VRu2Zn (space group P4/mmm)
functional: PBEsol
electronic density of states near the Fermi level (within about 0.4 eV): 0.698 states/eV per atom

FePd2Cu (space group P4/mmm, no. 123)
functional: LDA
electronic density of states near the Fermi level (within about 0.4 eV): 0.773 states/eV per atom
spin polarisation near the Fermi level: -36.93 %
largest single-site spin moment (m_max): 2.864 μ_B

La2Pd2Cu (space group Cmmm, no. 65)
functional: PBEsol
electronic density of states near the Fermi level (within about 0.4 eV): 0.701 states/eV per atom

body-centered cubic W
functional: WC
electronic density of states near the Fermi level (within about 0.4 eV): 0.492 states/eV per atom
modulus of rigidity (Hill average): 159.3 GPa
E_VRH: 412.4 GPa
C11: 554.1 GPa
C12: 223.5 GPa
C44: 155.4 GPa
measured: shear modulus 150 GPa (approximate), Young's modulus 410 GPa (bcc, 293 K), C11 501 GPa (cubic, single crystal, 293 K), C12 203 GPa (bcc, single crystal), C44 160.72 GPa (bcc, single crystal, 300 K)

MnCoSi (space group Pnma)
functional: r²SCAN
electronic density of states near the Fermi level (within about 0.4 eV): 0.319 states/eV per atom
spin polarisation near the Fermi level: -11.46 %
largest single-site spin moment (m_max): 3.438 μ_B
measured: ordered moment 2.6 μB (TiNiSi type, for Mn)

BaSr3In4As4 (space group I4mm, no. 107)
functional: PBEsol+D3(BJ)
electronic density of states near the Fermi level (within about 0.4 eV): 0.334 states/eV per atom

Gd2SbO2 (space group I4/mmm, no. 139)
functional: PBEsol
electronic density of states near the Fermi level (within about 0.4 eV): 0.152 states/eV per atom
spin polarisation near the Fermi level: -7.53 %
largest single-site spin moment (m_max): 6.830 μ_B

Heusler NbCo2Al (space group Fm-3m, no. 225)
functional: LDA
electronic density of states near the Fermi level (within about 0.4 eV): 0.778 states/eV per atom
spin polarisation near the Fermi level: -0.73 %
largest single-site spin moment (m_max): 0.800 μ_B
measured: ordered moment 0.67 μB (for Co)

TaTiCo2Pt2Al2 (space group P2/m, no. 10), (2,2) superlattice
functional: v2-sregTM
electronic density of states near the Fermi level (within about 0.4 eV): 0.751 states/eV per atom

YbPdSb (space group F-43m)
functional: PBEsol
electronic density of states near the Fermi level (within about 0.4 eV): 5.486 states/eV per atom
modulus of rigidity (Hill average): 35.53 GPa
E_VRH: 93.65 GPa
C11: 135.0 GPa
C12: 60.98 GPa
C44: 34.58 GPa

ZrPd2Ga (space group P63/mmc)
functional: LDA
electronic density of states near the Fermi level (within about 0.4 eV): 0.574 states/eV per atom

RuC2 (space group Pmmn)
functional: HSE06
electronic density of states near the Fermi level (within about 0.4 eV): 0.364 states/eV per atom

Zr2Ta2FeCo (space group P422, no. 89), (2,2) superlattice
functional: LDA
electronic density of states near the Fermi level (within about 0.4 eV): 1.177 states/eV per atom

PdAg2Au2 (space group Pmmm, no. 47), (1,1) superlattice
functional: LDA
electronic density of states near the Fermi level (within about 0.4 eV): 0.329 states/eV per atom

TaNi (space group Pmma)
functional: LDA
electronic density of states near the Fermi level (within about 0.4 eV): 0.969 states/eV per atom

Ta2Rh2Cu2Ni3Pt3 (space group R3m, no. 160), (2,2) superlattice
functional: PBEsol
electronic density of states near the Fermi level (within about 0.4 eV): 0.946 states/eV per atom

CdHgTe2 (space group P4/mmm, no. 123), (1,1) superlattice
functional: PBEsol
electronic density of states near the Fermi level (within about 0.4 eV): 0.456 states/eV per atom

MnRu2Sb (space group P4/mmm, no. 123)
functional: LDA
electronic density of states near the Fermi level (within about 0.4 eV): 0.661 states/eV per atom
spin polarisation near the Fermi level: 47.57 %
largest single-site spin moment (m_max): 3.322 μ_B
measured: MnRu2Sb (Fm-3m): ordered moment 4.4 μB (for Mn, neutron diffraction)

WB2 (space group R-3m, no. 166)
functional: LDA
electronic density of states near the Fermi level (within about 0.4 eV): 0.279 states/eV per atom

HfZrTi2Ir2 (space group Pmma, no. 51), (2,2) superlattice
functional: PBEsol
electronic density of states near the Fermi level (within about 0.4 eV): 0.775 states/eV per atom

Sr2Cu2AlGaN2 (space group P4mm, no. 99), (1,1) superlattice
functional: PBEsol+D3(BJ)-ATM
electronic density of states near the Fermi level (within about 0.4 eV): 0.297 states/eV per atom

CuAl2-type AgIn2
functional: LAK
electronic density of states near the Fermi level (within about 0.4 eV): 0.373 states/eV per atom

Mg2ZnAl2 (space group P2/m, no. 10)
functional: WC
electronic density of states near the Fermi level (within about 0.4 eV): 0.407 states/eV per atom

Mg4NiPdAl2 (space group P-6m2, no. 187), (3,3) superlattice
functional: HSE06
remark: doubtful: the k-mesh, or the interpolation on it, may be too coarse
electronic density of states near the Fermi level (within about 0.4 eV): 0.272 states/eV per atom